δ-CsI<sub>3</sub>Pb; DFT-r2SCAN; calculated E<sub>g</sub> 2.88 eV
orthorhombic PdS<sub>2</sub>; r2SCAN+D3; calculated E<sub>g</sub> 0.08 eV [observed: band gap 0.7 eV]
V4O7 (P-1); HSEsol; calculated E<sub>g</sub> 1.94 eV [observed: band gap 0.15 eV]
CdCsTe<sub>3</sub>Tm (#63), at the r2SCAN+rVV10 geometry; G₀W₀@PBE (remark: 4f levels left out); calculated E<sub>g</sub> 2.68 eV [observed: band gap 2.01 eV (orthorhombic)]
BiO<sub>12</sub>P<sub>3</sub>Pb<sub>3</sub> (#9); r2SCAN+rVV10; calculated E<sub>g</sub> 4.28 eV
natrotantite (Na<sub>2</sub>O<sub>11</sub>Ta<sub>4</sub>), at the r²SCAN equilibrium geometry; evGW0; calculated E<sub>g</sub> 5.62 eV [observed: band gap 4.3 eV (powder)]
NaCl-type SrTe, at the r2SCAN+rVV10 geometry; HISS; calculated E<sub>g</sub> 2.73 eV [observed: smallest direct gap 3.6 eV (optical spectroscopy)]
paratellurite (O<sub>2</sub>Te), at the r²SCAN equilibrium geometry; DD-RSH-CAM with spin-orbit coupling; calculated E<sub>g</sub> 4.82 eV [observed: optical gap 3.5 eV]
cotunnite-type PbBr2 (Pnma), on the r2SCAN+rVV10 structure; DFT-HSE06; calculated E<sub>g</sub> 4.07 eV [observed: optical gap 3.93 eV (8 K, two-photon excitation spectroscopy)]
α-Na<sub>3</sub>S<sub>4</sub>Sb; DFT-r2SCAN; calculated E<sub>g</sub> 2.43 eV
NaP<sub>2</sub>S<sub>6</sub>Sm (#14); DFT-HSE06 (remark: 4f levels left out); calculated E<sub>g</sub> 3.85 eV
HgIn2Se4 (I-4), on the r2SCAN+rVV10 structure; QSGW with the vertex; calculated E<sub>g</sub> 1.79 eV [observed: band gap 1.45 eV]
perovskite O<sub>3</sub>TiY (#62); SCAN; calculated E<sub>g</sub> 0.21 eV [observed: band gap 1.0 eV (orthorhombic perovskite, Mott gap)]
monoclinic GeP (C2/m); BLYP (remark: it relaxed far from the starting structure); calculated E<sub>g</sub> 1.41 eV [observed: band gap 0.9 eV]
Ba<sub>2</sub>O<sub>15</sub>P<sub>5</sub>Rb (#7), at the r²SCAN equilibrium geometry; G₀W₀@PBE; calculated E<sub>g</sub> 8.52 eV
La<sub>10</sub>OSe<sub>14</sub> (#142); B3LYP; calculated E<sub>g</sub> 2.81 eV
Cl<sub>5</sub>Hg<sub>7</sub>InS<sub>6</sub> (#2), at the r2SCAN+rVV10 geometry; an optimally tuned hybrid with spin-orbit coupling; calculated E<sub>g</sub> 2.91 eV [observed: Cl5Hg7InS6 (triclinic): band gap 2.54 eV]
O'3-NaNiO<sub>2</sub>; MS2; calculated E<sub>g</sub> 0.55 eV
1T-S<sub>2</sub>Zr; HSE06+D3; calculated E<sub>g</sub> 1.38 eV [observed: band gap 1.68 eV (1T octahedral layered)]
Cl<sub>4</sub>Cs<sub>2</sub>Hg (#62); RPBE; calculated E<sub>g</sub> 3.13 eV
gamma-Bi<sub>2</sub>O<sub>6</sub>W, at the r²SCAN equilibrium geometry; r2SCAN0; calculated E<sub>g</sub> 4.33 eV
fluorapatite (Ca<sub>5</sub>FO<sub>12</sub>P<sub>3</sub>); r2SCANh; calculated E<sub>g</sub> 7.33 eV
dolerophanite (Cu<sub>2</sub>O<sub>5</sub>S); PBE0; calculated E<sub>g</sub> 4.28 eV
Sr2Si5N8 (Pmn21), on the r2SCAN structure; r2SCAN's gap plus its shift to 300 K, by r2SCAN's harmonic phonons, and in part a learned potential's expansion of a structure that it relaxed and DFT didn't; calculated E<sub>g</sub> 3.23 eV [observed: optical gap 4.4 eV (approximate, reflection spectrum)]
antifluorite Mg2Ge (Fm-3m), on the r2SCAN structure; B3LYP; calculated E<sub>g</sub> 1.22 eV [observed: band gap 0.54 eV (antifluorite, 298 K, indirect)]
chalcopyrite CuSe<sub>2</sub>Tl, at the r²SCAN equilibrium geometry; GLLB-SC; calculated E<sub>g</sub> 0.00 eV
langasite-type Ca<sub>3</sub>Ga<sub>3</sub>O<sub>14</sub>Si<sub>2</sub>Ta; MS2; calculated E<sub>g</sub> 4.36 eV
rocksalt NNd, at the r²SCAN equilibrium geometry; HISS (remark: 4f levels left out); calculated E<sub>g</sub> 1.03 eV
orthorhombic FeLuO<sub>3</sub>, structure from r2SCAN with a Hubbard U correction; r2SCAN0; calculated E<sub>g</sub> 5.20 eV [observed: optical gap 2.06 eV (taking the gap as direct, at an unstated temperature, from a Tauc plot of absorbance, on a powder)]
antifluorite K<sub>2</sub>Te, at the r2SCAN+rVV10 geometry; HSE06 with spin-orbit coupling; calculated E<sub>g</sub> 2.77 eV
monoclinic Ga<sub>2</sub>O<sub>3</sub>; DFT-r2SCAN; calculated E<sub>g</sub> 2.94 eV [observed: band gap 4.9 eV (bulk)]
rocksalt HoN; MS2 (remark: 4f levels left out); calculated E<sub>g</sub> 0.08 eV [observed: HoN (Fm-3m): smallest direct gap 1.48 eV (film, optical spectroscopy)]